Simulation summary

Compound; Space group; System; Functional; Result; observed
Sn; Cmcm; +1.5% biaxial strain in the (001) plane; r²SCAN; "unit-cell parameter a 4.711 angstrom; cell parameter along the b axis 13.10 angstrom; lattice parameter c 15.14 angstrom; density ρ 5.064 g/cc; ⟨d_NN⟩ 2.853 angstrom; shortest Sn–X distance (X in the first shell) 2.839 angstrom"; unstrained Sn (β, white, I41/amd): density = 7298 kg/m³, or 7.298 g/cm³ (298 K)
MoPd; No. 51; -; r²SCAN; "unit-cell parameter a 4.460 angstrom; cell parameter along the b axis 2.718 angstrom; lattice parameter c 4.956 angstrom; density ρ 11.18 g/cc; ⟨d_NN⟩ 2.718 angstrom; shortest Pd–X distance (X in the first shell) 2.718 angstrom"; -
Sc2FeRu3C2P2; No. 8; +1.6% biaxial strain parallel to (100); r²SCAN; "unit-cell parameter a 10.80 angstrom; cell parameter along the b axis 3.625 angstrom; lattice parameter c 6.876 angstrom; density ρ 6.600 g/cc; ⟨d_NN⟩ 2.044 angstrom; shortest Sc–X distance (X in the first shell) 2.497 angstrom"; -
Sr4Au3Sb; No. 139; -2% biaxial strain parallel to (001); r²SCAN; "unit-cell parameter a 5.390 angstrom; lattice parameter c 15.67 angstrom; density ρ 7.755 g/cc; ⟨d_NN⟩ 3.287 angstrom; shortest Sb–X distance (X in the first shell) 3.352 angstrom; maximum first-shell bond length around antimony 3.352 angstrom"; -
Gd6TaO12; R-3; -; GGA-PBEsol; "unit-cell parameter a 9.833 angstrom; lattice parameter c 9.380 angstrom; density ρ 8.350 g/cc; ⟨d_NN⟩ 2.140 angstrom"; -
Sc4CoCu3; P4/mmm; -2.4% biaxial strain in the (001) plane; GGA-PBEsol; "unit-cell parameter a 3.086 angstrom; lattice parameter c 13.26 angstrom; density ρ 5.647 g/cc; ⟨d_NN⟩ 2.724 angstrom; shortest Co–X distance (X in the first shell) 2.667 angstrom; maximum first-shell bond length around cobalt 2.667 angstrom"; -
Au5Al2; No. 139; at 2.5 gigapascals; r²SCAN; "unit-cell parameter a 3.326 angstrom; lattice parameter c 20.68 angstrom; density ρ 15.08 g/cc; ⟨d_NN⟩ 2.741 angstrom; average of the 14 shortest interatomic distances from the Au site 2.971 angstrom"; Au5Al2 (orthorhombic) at ambient pressure: density = 14.9 g/cm³
Mn3Cu3Se8; No. 166; FM configuration; GGA-PBEsol; "unit-cell parameter a 7.066 angstrom; lattice parameter c 18.02 angstrom; density ρ 6.310 g/cc; ⟨d_NN⟩ 2.374 angstrom"; -
half-Heusler ErNiBi; -; -; GGA-PBEsol; "unit-cell parameter a 6.387 angstrom; density ρ 11.09 g/cc; ⟨d_NN⟩ 2.766 angstrom"; a = 6.386 Å (polycrystal, powder X-ray diffraction)
CuReO4; I41cd; -; r²SCAN; "unit-cell parameter a 13.78 angstrom; lattice parameter c 7.529 angstrom; density ρ 5.833 g/cc; ⟨d_NN⟩ 1.768 angstrom"; "a = 13.697, c = 7.773 Å (single crystal, single-crystal X-ray diffraction); CuReO4 (phase not stated): density = 5.7 g/cm³"
β-indium(II) selenide; No. 194; at 0.5 gigapascals; HSE06+D3; "unit-cell parameter a 4.010 angstrom; lattice parameter c 16.95 angstrom; density ρ 5.452 g/cc; ⟨d_NN⟩ 2.633 angstrom; shortest Se–X distance (X in the first shell) 2.633 angstrom; maximum first-shell bond length around selenium 2.633 angstrom"; "InSe (hexagonal, P63/mmc) at ambient pressure: density = 5.55 g/cm³; InSe (β, P63/mmc) at ambient pressure: a = 4, c = 16.62 Å (exfoliated flakes, X-ray diffraction)"
Sr4Ag3Sn; No. 25; -; GGA-PBEsol; "unit-cell parameter a 4.449 angstrom; cell parameter along the b axis 4.766 angstrom; lattice parameter c 11.81 angstrom; density ρ 5.258 g/cc; ⟨d_NN⟩ 3.095 angstrom"; -
Ba2CaMnO6; Fm-3m; -; r²SCAN; "unit-cell parameter a 8.250 angstrom; density ρ 5.509 g/cc; ⟨d_NN⟩ 2.112 angstrom"; -
Pb3Ge2Sn; I-4m2; -2.25% biaxial strain in the (001) plane; r²SCAN; "unit-cell parameter a 4.423 angstrom; density ρ 7.326 g/cc; ⟨d_NN⟩ 2.753 angstrom; shortest Ge–X distance (X in the first shell) 2.687 angstrom; maximum first-shell bond length around germanium 2.743 angstrom; strain component in the direction normal to (001) 3.070 %"; -
Zr2TiWN4; No. 12; -; r²SCAN; "unit-cell parameter a 10.21 angstrom; cell parameter along the b axis 3.135 angstrom; lattice parameter c 5.559 angstrom; density ρ 8.957 g/cc; ⟨d_NN⟩ 2.165 angstrom; cell angle beta (conventional cell) 101.5 °"; -
Ge5H10N2Te2; No. 15; at 6 gigapascals; r2SCAN+rVV10; "unit-cell parameter a 10.99 angstrom; cell parameter along the b axis 9.743 angstrom; lattice parameter c 8.864 angstrom; density ρ 4.600 g/cc; ⟨d_NN⟩ 1.660 angstrom"; -